{"compound": "CdZn3Te2Se2", "space_group": "Fmm2", "method": "DFT-HSE06", "computed band gap [eV]": 1.61}
{"compound": "chalcopyrite CGSe", "space_group": "I-42d", "method": "HSEsol", "computed band gap [eV]": 1.03, "expt.": "band gap = 1.7 eV (experimental value quoted from Samanta)"}